Simulation summary

CsCl-type MgRh (Pm-3m) was studied in r2SCAN, where its formation energy from the elements equals -0.48 eV atom⁻¹.

Tl2Zn3S4 (Ibam) was studied in r2SCAN, where its formation energy from the elements equals -0.73 eV atom⁻¹.

Experiment gives GaN (P63mc) a formation enthalpy of -130 kJ/mol, or -0.67 eV per atom (a quantity whose measured values have been debated). Within HSE06, wurtzite GaN (P63mc) is found to have a formation energy from the elements of -0.56 eV atom⁻¹.

CaPd5 (P4/mmm) was studied in r2SCAN, where its formation energy from the elements equals -0.34 eV atom⁻¹.